Simulation summary

GeS3SnTe in P3m1 by SCAN+rVV10 → average volume per atom 23.1 Å³/atom
Ba2Ca7Cd2Sr in I4mm by PET-OMat-S (machine-learned potential) → formation energy per atom -0.10 eV/atom
IrNaSe2 in R-3m by PBEsol → formation energy per atom -0.57 eV/atom
S5Sb2 in C2/c by r2SCAN-L → average volume per atom 24.9 Å³/atom
HfInTiZn in P4mm by r2SCAN → formation energy per atom -0.21 eV/atom
AgCuHgS4Sn in I-4 by MS1 → calculated bandgap energy 0.00 eV
H6LuRh in R-3m by SevenNet-0 (machine-learned potential) → lowest optical-branch frequency at the BZ center (negative for an imaginary mode) -73.24 cm^-1
AuPbSb in F-43m by PET-OMat-S (machine-learned potential) → polycrystalline shear modulus in the Voigt-Reuss-Hill approximation 7.11 GPa, E_Hill 20.46 GPa, c11 82.72 GPa, c12 41.89 GPa, c44 2.85 GPa, Poisson's ratio (Voigt–Reuss–Hill average) 0.439
AsIn3NSb in P3m1, under uniaxial strain of +1% in the [1-100] direction by PBEsol → average volume per atom 25.5 Å³/atom
CO3Rb in R-3c, (11-20) biaxial strain, ε = -1.2% by PET-OMat-S (machine-learned potential) → lowest optical-branch frequency at the BZ center (negative for an imaginary mode) 38.30 cm^-1
AlAu2Ce in Fm-3m, lattice fixed to that of CeAu2In by r2SCAN (remark: doubtful) → mean Fermi velocity ⟨vF⟩ 4.493 10⁵ m/s
Li5Cu in P4/mmm, on the lattice of Ag5Cu by r2SCAN → ⟨dNN⟩ 2.710 Å, average distance from the Li site to its 12 nearest neighbors 2.892 Å
InAl2P2N in Imm2 by SCAN+rVV10 → average volume per atom 18.1 Å³/atom
CsKSb2SSe3 in P1, -0.75% biaxial strain in the (001) plane by r2SCAN+D3(BJ)-ATM → mean high-frequency relative permittivity 5.150, polarization-averaged long-wavelength refractive index 2.269
C3Si2Sn3 in P3m1 by HSE06 (remark: without LO-TO splitting) → top zone-centre optical mode 655 cm^-1
HfK2Se4Sn in P2/m by HSE06 → calculated direct band gap 0.792 eV
Ti2AgPdGa2 in P-6m2 by PBEsol → formation energy per atom -0.45 eV/atom
CNb2 in P42/mnm by SCAN → electronic density of states near the Fermi level (within about 0.2 eV) 0.511 states/eV per atom
BaMnWO6 in P312, +2% uniaxial strain along [11-20], other dimensions held by r2SCAN → maximum site-projected spin moment 2.673 μ_B, E(ε) − E(0) 3.866 meV/atom, applied uniaxial stress (σ > 0 for tension) 4.244 GPa
Al6As3P2Sb in Pmm2 by PBEsol → lowest optical-branch frequency at the BZ center (negative for an imaginary mode) 56.96 cm^-1
SrRh2As2 in I4/mmm by r2SCAN → lattice parameter a 4.038 Å, length of lattice vector c 12.22 Å, mass density 7.390 g/cm³, ⟨dNN⟩ 2.620 Å, distance from arsenic to the closest atom in its first coordination shell 2.448 Å, d_max from As to its first coordination shell 2.448 Å; vs lab value: a = 4.112, c = 11.431 Å (single crystal, single-crystal X-ray diffraction)
Cd4S3Se in Amm2 by LDA → average volume per atom 25.2 Å³/atom
ErAuCu4 in F-43m, +2.4% biaxial strain in the (001) plane, other dimensions held by HSE06 (remark: doubtful: the run may have ended in a false, metastable or unconverged electronic or spin state) → electronic density of states near the Fermi level (within about 0.2 eV) 0.960 states/eV per atom, spin polarisation of the electronic states near the Fermi level -50.87 %, maximum site-projected spin moment 2.529 μ_B
AlNbO4 in P2/c by r2SCAN → polycrystalline shear modulus in the Voigt-Reuss-Hill approximation 96.29 GPa, E_Hill 252.2 GPa, energy difference ΔE with respect to the C2/m phase 15.84 meV/atom, Poisson's ratio (Voigt–Reuss–Hill average) 0.310, polycrystalline longitudinal elastic wave velocity vl 8.292 km/s